tetragonal LaNi2 (I4/mmm, #139) was studied in r2SCAN meta-GGA, where its V/N equals 19 Å³/atom. When LaNi2 (Fd-3m) is measured, the volume is 16.56 Å³/atom (diffraction).